First-principles data

- monoclinic SnSi3CGe3 [No. 8], +1.5% biaxial strain in the (010) plane: PBEsol electronic density of states near the Fermi level (within about 0.2 eV) 0.193 states/eV per atom, energy relative to the unstrained structure 4.133 meV atom⁻¹, average of the two in-plane principal stresses (tension taken as positive) 2.294 GPa
- rhombohedral manganese iron bromide MnFeBr6 [No. 146], +2.4% biaxial strain in the (0001) plane: LDA magnetization M 0.12 Bohr magnetons per atom
- LiCaBi [F-43m]: LDA elastic stiffness constant C44 13.03 GPa, Hill-averaged Poisson ratio 0.303, longitudinal sound velocity vl (polycrystalline) 3.239 km/s, S-wave velocity of the polycrystalline material 1.722 km/s, Debye temperature (elastic) 185.9 K
- ordered PbSiS2Te0.5Se1.5, two-dimensional crystal: PBE (remark: doubtful) electron affinity (EA) 4.36 eV
- monoclinic ordered Ba0.5Sr0.5Cd2Si2 [No. 8]: PET-OMat-S (machine-learned potential) (remark: without LO-TO splitting) maximum zone-center phonon frequency (no LO-TO splitting) 281 cm⁻¹
- Pr2SnAu2 [P4/mbm]: PBEsol magnetization M 0.90 Bohr magnetons per atom
- monoclinic ordered Hf0.5Ti0.5NbN2 [No. 10]: PBE electronic density of states near the Fermi level (within about 0.2 eV) 0.395 states/eV per atom
- tetragonal TiHfPbCaO6 [No. 82], +2% biaxial strain in the (110) plane: PBE mean atomic volume 13.2 Å³/atom
- tetragonal RuCoNi intermetallic [No. 107]: PBEsol E_f 0.13 eV/atom
- trigonal manganese iron cobalt germanide MnFe2CoGe2 [No. 156]: PBE magnetization M 0.68 Bohr magnetons per atom
- orthorhombic Fe4Co5Ni intermetallic [No. 65]: SevenNet-0 (machine-learned potential) (remark: doubtful: it relaxed to a cell whose proportions differ from the given one's by over 8%; without LO-TO splitting) maximum zone-center phonon frequency (no LO-TO splitting) 259 cm⁻¹
- cubic In (indium) [No. 221]: PBEsol avg. NN distance rNN 3.011 angstrom, a-axis lattice constant 3.011 angstrom, mean In-site bond distance (CN = 6) 3.011 angstrom
- orthorhombic ordered Ge0.25Si0.75C [No. 25]: GFN1-xTB (tight binding) mean atomic volume 12.2 Å³/atom
- monoclinic Ag2H2OSe [No. 6]: LDA (remark: doubtful: it relaxed to a cell whose proportions differ from the given one's by over 8%) E_f -0.33 eV/atom
- A15 V3Pt [Pm-3n]: PBEsol electronic density of states near the Fermi level (within about 0.2 eV) 1.340 states/eV per atom
- MoSe2 (molybdenum diselenide), two-dimensional crystal, +2.4% uniaxial strain in its plane, at right angles to a shortest lattice vector, other dimensions held: GFN1-xTB (tight binding) energy relative to the unstrained structure 4.330 meV atom⁻¹, uniaxial membrane stress (negative in compression) 1.717 N/m
- HP3-silicon disulfide: r²SCAN+D3(BJ) lowest zone-center optical phonon frequency (negative if imaginary) 130.2 cm⁻¹
- orthorhombic Fe4Co5Pt intermetallic [No. 65]: PBEsol a-axis lattice constant 2.810 angstrom, unit-cell parameter b 4.122 angstrom, unit cell dimension c 20.02 angstrom, ρ 10.21 g/cc, avg. NN distance rNN 2.407 angstrom
- BP [R-3m]: PBE0 theoretical Eg^dir 4.031 eV [experiment: BP (F-43m): smallest direct gap = 4.25 eV (film, photo- and electroreflectance)]
- Ge7Si [P3m1], +3% biaxial strain in the (0001) plane: PET-MAD-S 1.6 (machine-learned potential) mean atomic volume 23.6 Å³/atom
- rhombohedral iron aluminum oxide Fe2AlO4 [No. 160]: PBE+U a-axis lattice constant 5.899 angstrom, unit cell dimension c 29.34 angstrom
- rhombohedral lithium gold tantalum chloride LiAuTaCl6 [No. 146], at 1.5 GPa: LDA theoretical Eg 0.00 eV
- orthorhombic RuCoPdNi intermetallic [No. 47], +3% biaxial strain in the (001) plane, other dimensions held: PBE (remark: doubtful) energy relative to the unstrained structure 27.11 meV atom⁻¹
- cubic cesium lead fluoride [No. 221]: PBE (remark: doubtful; without LO-TO splitting) maximum zone-center phonon frequency (no LO-TO splitting) 152 cm⁻¹